Calculated properties

## BaCaTi2O6 (space group Fm-3m)
r²SCAN results
formation energy: -3.37 eV per atom

## Hg3AsS4Br (space group P63mc)
r²SCAN results
D_calc: 6.26 g/cm³
E_compound − E_competing phases: 8 meV/atom
cohesive energy of the solid: 2.22 eV per atom

## RbAgO2 (space group Cmcm)
r²SCAN results
calculated minimum direct band gap: 1.83 eV

## KBaZn2P2 (space group P63/mmc), NM calculation
r²SCAN results
calculated electronic band gap: 0.00 eV

## Heusler Co2FeSn (space group Fm-3m)
r²SCAN results
D_calc: 9.17 g/cm³
E_compound − E_competing phases: 59 meV/atom
cohesive energy of the solid: 4.40 eV per atom
D(EF): 0.14 per eV per atom

## NaFeBr4 (space group P212121)
r²SCAN+rVV10 results
reaction energy for loss of bromine as a solid: 0.59 eV per Br atom
mass of bromine liberated in step 1 relative to initial sample mass: 6.7 %

## Cr2O2(TeO3) (space group Ama2)
r²SCAN+U results
formation energy: -1.74 eV per atom

## PbGeO3 (space group R-3)
r²SCAN+rVV10 results
D_calc: 7.25 g/cm³
E_compound − E_competing phases: -16 meV/atom
cohesive energy of the solid: 4.83 eV per atom
expt.: PbGeO3 (phase not stated): density = 6.54 g/cm³ (single crystal)

## Li12Zn5Al3 (space group R3m)
GGA-PBE results
D_calc: 2.62 g/cm³
E_compound − E_competing phases: -6 meV/atom
cohesive energy of the solid: 1.95 eV per atom
D(EF): 0.29 per eV per atom

## Rb3Mn2F7 (space group I4/mmm)
r²SCAN+U results
calculated minimum direct band gap: 4.19 eV

## Cs3AuSn2 (space group R3)
r²SCAN results
formation energy: -0.30 eV per atom

## Li2Mn3F12 (space group C2)
GGA-PBE results
atomic volume: 11.4 Å^3/atom

## SrMn2As2 (space group P-3m1)
r²SCAN results
max. atomic moment: 4.07 Bohr magnetons
magnetisation μ0M: 0.00 T
ferromagnetic stabilization energy relative to the lowest competing magnetic order: -305 meV per magnetic atom
expt.: ordered moment = 3.6 μB (trigonal CaAl2Si2-type, for Mn, neutron diffraction)

## Na2AuSbS4 (space group I-42m)
r²SCAN results
formation energy: -0.56 eV per atom

## cubic Na3SbSe4
HSE results
calculated minimum direct band gap: 1.93 eV

## NaAgAl2S4 (space group I-4)
HSEsol results
formation energy: -1.12 eV per atom

## Ca3As2 (space group P-4m2)
r²SCAN results
r2SCAN high-frequency relative permittivity: 7.76

## NaMnCl3 (space group R3c)
r²SCAN+U results
calculated electronic band gap: 4.71 eV

## Ge2SeS (space group Pmc21)
r²SCAN+rVV10 results
atomic volume: 22.4 Å^3/atom

## Cs2PdCl6 (space group I4/mmm)
r²SCAN+rVV10 results
calculated minimum direct band gap: 1.09 eV

## Mg3In2Si3O12 (space group Ia-3d)
HSE results
calculated electronic band gap: 5.35 eV

## Ba3Al5 (space group R-3m)
r²SCAN results
total magnetic moment per atom: 0.00 μB/atom

## RbNiO2 (space group C2/m)
r²SCAN+rVV10 results
E_compound − E_competing phases: 30 meV/atom

## CoFeF6 (space group P2/c)
r²SCAN+U results
D_calc: 3.64 g/cm³
E_compound − E_competing phases: 5 meV/atom

## CsReO4 (space group Pnma)
r²SCAN results
formation energy: -2.06 eV per atom
expt.: formation enthalpy = -1076 kJ/mol (298 K)

## LiLuOF2 (space group Pbcm)
r²SCAN results
total magnetic moment per atom: 0.00 μB/atom

## LiSrVO4 (space group C2/m)
r²SCAN results
atomic volume: 12.9 Å^3/atom

## Na2DyScSe4 (space group R-3m)
r²SCAN+rVV10 results
formation energy: -1.91 eV per atom

## Co2Nb4O13 (space group C2/m)
PBEsol, at 300 K with vibrations results
PBEsol volume at 300 K including vibrational effects: 12.50 Å^3/atom

## NiMn2TaO6 (space group P1)
r²SCAN results
D_calc: 6.87 g/cm³
E_compound − E_competing phases: 65 meV/atom
cohesive energy of the solid: 5.81 eV per atom

## CuCrF6 (space group P2/c)
r²SCAN+U results
E(lowest non-altermagnetic order) − E(lowest altermagnetic order): 11.2 meV per magnetic atom
average altermagnetic (AM) splitting of opposite-spin bands: 0.040 eV
maximum altermagnetic splitting ΔE_max: 0.16 eV

## Ba2CaB6O12 (space group R-3)
G₀W₀@r²SCAN results
offset of the lowest direct bandgap above the fundamental bandgap in one-shot GW before excitonic corrections: 0.33 eV